Simulation summary

Task: estimate the PBEsol on HSE06 bands+SOC result for ordered Ga0.5Al0.5N (space group P4/mmm).
Answer: isotropically averaged electron mobility μ_e at 300 K 1019 cm² V⁻¹ s⁻¹, electron mobility in the ab plane at 300 K 929.8 cm² V⁻¹ s⁻¹ and c-axis electron mobility at 300 K 1197 cm² V⁻¹ s⁻¹
Experiment gives Ga0.5Al0.5N (alloy, P63mc) an electron mobility of 33.6 cm²/(V s) (film, doped, 1.4e+18 carriers per cm³, 295 K, Hall mobility, van der Pauw Hall effect) and an electron mobility of 74 cm²/(V s) (film, 4.4e+18 carriers per cm³, n-type, Si-In co-doped).